Simulation summary

formula & space group & functional & result & experiment \\
\hline
GeF$_4$ & I$\bar{4}$3m, No. 217 & HSE06 & calculated min. direct gap 8.37 eV & - \\
Pb$_2$TeI$_2$ & P$\bar{3}$m1, No. 164 & HSE06 & calculated min. direct gap 1.74 eV & - \\
trigonal LiNbO$_3$ & - & PBE0 & calculated min. direct gap 5.95 eV; ρ 4.67 g/cm^3 & smallest direct gap 4.12 eV (optical absorption), density 4.635 g/cm³ (single crystal, 298 K, stoichiometric composition) \\
NbSeCl & C2/m & HSE06 & calculated min. direct gap 0.10 eV & - \\
SrO & P$\bar{6}$m2, No. 187 & HSE06 & calculated min. direct gap 4.33 eV & SrO (NaCl type, Fm-3m): smallest direct gap 5.79 eV (single crystal, 2 K, direct gap at X point) \\
BeHCl & I212121 & r2SCAN & calculated min. direct gap 6.53 eV & - \\
TlGe$_3$AsSe$_5$ & P1, No. 1 & HSE06 & calculated min. direct gap 1.70 eV & - \\
defect chalcopyrite HgIn$_2$Te$_4$ & I$\bar{4}$, No. 82 & r²SCAN+rVV10 & calculated min. direct gap 0.96 eV & band gap 0.86 eV \\